Computed values

trigonal InAuTe₂ (P3m1) by DFT (PBEsol) -> V/N 33 Å3/atom
rhombohedral GeSe (R3m), sheet, thickness 1 layer by rSCAN (remark: doubtful) -> conduction band minimum below the vacuum level 3.8 eV; vs measured: GeSe (Pnma): electron affinity = 4.27 eV (ionisation energy less the band gap)